Simulation summary

Formula & Space group & Case & Theory & V/N [Å^3/atom] & expt. \\
\hline
trigonal NiPdAl3 & P-3m1 & - & r²SCAN & 15 & - \\
orthorhombic CsSi2O3N & I212121 & - & r2SCAN+rVV10 & 15 & - \\
rhombohedral CrF2 (chromous fluoride) & R-3 & - & r2SCAN+U+rVV10 & 14 & CrF2 (P21/c): volume 12.96 Å³/atom (diffraction) \\
orthorhombic CaMgC & Pnma & - & r²SCAN & 18 & - \\
tetragonal Na4Ba2O(PO4)2 & I4/mmm & - & r²SCAN & 16 & - \\
hexagonal Ra2MgTeO6 & P63mc & - & r²SCAN & 15 & - \\
orthorhombic Sr2NdFeO5 & Ima2 & - & r2SCAN+U & 15 & - \\
cubic KNiCrF6 & F-43m & - & r²SCAN & 13 & - \\
monoclinic Co3BO6 & P21 & spin-unpolarized & r2SCAN+U & 8 & - \\
monoclinic CoMn(CO3)2 & P21/c & - & r²SCAN & 10 & - \\
rhombohedral Tl6TeO12 & R-3 & - & r²SCAN & 14 & volume 13.32 Å³/atom (diffraction) \\
orthorhombic Ca2ScIr2 & Immm & - & r²SCAN & 22 & - \\
CsNbS3 & P63mc & - & r2SCAN+rVV10 & 28 & - \\
B2 IrAl & Pm-3m & - & GGA-PBE & 14 & - \\
orthorhombic NaC7 & Cmmm & - & r2SCAN+rVV10 & 11 & - \\
triclinic Bi3O3(OH)F2 & P1 & spin-unpolarized & r²SCAN & 16 & - \\
monoclinic CsAuS2 & C2/c & - & r2SCANh & 33 & - \\
cubic VRe & Pm-3m & - & r²SCAN & 14 & - \\
Co3Zn2 & P41212 & - & r²SCAN & 12 & - \\
triclinic BaFe2O4·H2O & P1 & - & GGA-PBE & 13 & - \\
hexagonal tungsten monocarbide & - & - & r²SCAN & 10 & volume 10.38 Å³/atom (diffraction) \\
rhombohedral Fe3CoSi4 & R3 & spin-unpolarized & r²SCAN & 11 & - \\
orthorhombic KCuCo2Se3 & Fmmm & - & r²SCAN & 23 & - \\
Ag2TeSe2S & Cc & - & HSEsol & 24 & - \\